1. ScGa₅N₆ (Pmm2), same cell size and shape as Ga₅AlN₆: DFT-r2SCAN theoretical direct gap Eg,dir 2.724 eV
2. Ir₃MoSc₄ (I4/mmm): rev-vdW-DF2 (remark: doubtful) DOS spin polarization near EF -15.72 %, highest spin moment of any atom 0.449 μ_B
3. HgSrGeSe₄ (Ama2), external pressure of 3 GPa: r2SCAN0 theoretical direct gap Eg,dir 2.792 eV [experimental value: HgSrGeSe4 (Ama2) at ambient pressure: band gap = 2.42 eV (powder)]
4. TaCaNO₂ (P4/mmm): DFT (LDA) elastic stiffness coefficient c33 477.8 GPa, elastic stiffness coefficient c44 99.71 GPa, polycrystalline Poisson's ratio ν (Hill average) 0.263, isotropic aggregate VP 7.425 km s⁻¹, polycrystalline shear wave velocity 4.212 km s⁻¹, θD from elastic constants 603.1 K